Calculated properties

YUO4 (space group P4/mmm), +0.8% biaxial strain in the (001) plane / MGGAC / largest atomic spin magnetic moment: 1.147 Bohr magnetons
Nb5Mo4 (space group P-3m1) / r2SCAN meta-GGA / average DOS within approximately ±0.2 eV of the Fermi level: 0.622 states/eV per atom / polycrystalline shear modulus in the Voigt-Reuss-Hill approximation: 72.39 GPa / E_Hill: 195.4 GPa / Poisson's ratio (Hill): 0.350 / v_L (polycrystal): 5.800 km/s / polycrystalline shear wave velocity: 2.788 km/s
A-lanthanum(III) oxide, under +1.5% shear between [1-100] and [0001] / r2SCAN+SOC (remark: doubtful) / m_h* (harmonic average over directions): 1.663 m_0
MgMn5Te6 (space group P3m1) / r2SCAN meta-GGA / formation energy from the elements: -0.64 eV/atom
Ti2TaMoRh2 (space group P4mm) / PET-OMat-S (machine-learned potential) / cell volume per atom: 15.8 Å³ per atom
In6AlGaSb8 (space group Amm2) / WC (remark: doubtful: it includes the strain energy of another functional's geometry) / formation energy from the elements: -0.08 eV/atom
OsS2Br12 (space group C2/m), at 0.5 GPa / HSE06 hybrid DFT / calculated band gap: 1.22 eV
AsOF (space group P2_1), P21 before optimization / DFT-LDA / calculated minimum direct band gap: 4.214 eV
CsCdCoH6 (space group P312) / DFT (PBEsol) / CBM effective mass: 0.95 m_0
V2Pt2Se5Te3 (space group P3m1) / HSE12 / largest atomic spin magnetic moment: 1.678 Bohr magnetons
vanadia (space group Pnma) / r2SCAN meta-GGA / cell volume per atom: 12.7 Å³ per atom [measured: V2O5 (Pmmn): volume = 12.91 Å³/atom (diffraction)]
Ti2Cu3 (space group I4/mmm), (001)-plane biaxial strain: +0.5% / HSE06 hybrid DFT (remark: doubtful: the k-mesh, or the interpolation on it, may be too coarse) / largest atomic spin magnetic moment: 0.601 Bohr magnetons
Fe2NiSn3 (space group Cmmm) / DFT-LDA / formation energy from the elements: -0.16 eV/atom
CeZnPb (space group P6_3/mmc) / HISS / magnetic moment: 0.41 μ_B/atom
NS2 (space group P4_2nm), P = 4 GPa / r2SCANh / calculated band gap: 1.72 eV
BaTiS4 (space group C2/c), (100)-plane biaxial strain: -1% / r2SCAN meta-GGA (remark: doubtful) / m_h* (harmonic average over directions): 1.106 m_0
Ca2CO4 (space group Pnma) / DFT (PBEsol) (remark: doubtful) / m_h* (harmonic average over directions): 2.096 m_0
Sn3CdS2Se2 (space group R-3m) / r2SCAN meta-GGA / cell volume per atom: 24.8 Å³ per atom
NaTi2O4 (space group Fd-3m) / PBEsol+SOC / calculated band gap: 0.00 eV
NbRh2Co (space group P4/mmm) / PET-OMat-S (machine-learned potential) / C44: 167.8 GPa / Poisson's ratio (Hill): 0.257 / v_L (polycrystal): 6.211 km/s / polycrystalline shear wave velocity: 3.550 km/s / Θ_D (elastic): 487.5 K
YCrFeCoC (space group Pmmm), (001)-plane biaxial strain: -4.5% / PBEsol+DMFT / max. long-lived d moment (PM state): 1.218 Bohr magnetons / highest instantaneous on-site magnetic moment of the d electrons: 2.260 Bohr magnetons / m*/m_band: 2.104
SnHgSe2, 2D sheet / DFT (PBEsol) (remark: doubtful) / CBM depth below vacuum: 4.45 eV
KLaCl4 (space group P4/mmm) / BEEF-vdW / formation energy from the elements: -2.43 eV/atom
GaBN2 (space group P3m1), (0001)-plane biaxial strain: +1% / GW (G₀W₀@r2SCAN) / calculated minimum direct band gap: 4.996 eV